Calculated properties

vanadium carbide (V$_8$C$_7$) (No. 212), Zr as a dilute alloying solute by r²SCAN -> Zr solution enthalpy -0.66 eV, enthalpy of dissolution per Zr atom at saturation 1.34 eV, volume change per Zr solute atom 7.3 Å^3
CoMoTeO$_6$ (No. 18) by r²SCAN+U+rVV10 -> E$_{exf}$ 34.2 meV Å⁻², exfoliation energy without dispersion correction 14.89 meV Å⁻²
TiWAl6 (P4/mmm) by r²SCAN -> net spin moment 0.00 Bohr magnetons per atom
Sc2TiPt3 (Immm) by r²SCAN -> bulk elastic modulus 156 GPa
zirconium oxide (Zr$_5$O$_2$) (No. 15), (100) slab by the study of adsorption in HSE06 (starting from r²SCAN's structures) -> HSE06 ΔE$_{ads}$(H) -1.26 eV
ScCd$_3$ intermetallic (No. 194) by r²SCAN -> V/N 21.1 Å3/atom [experiment: volume 21.05 Å³/atom (diffraction)]
barium arsenide (Ba$_3$As$_4$) (No. 43) by the study of doping limits (r²SCAN+rVV10, against HSE06's band edges) -> depth of the n-type pinning level below the bottom of the conduction band -0.44 eV, lowest Fermi level attainable by p-type doping, referenced to the VBM -0.28 eV
YCoSn intermetallic (No. 62) by r²SCAN -> V/N 21.1 Å3/atom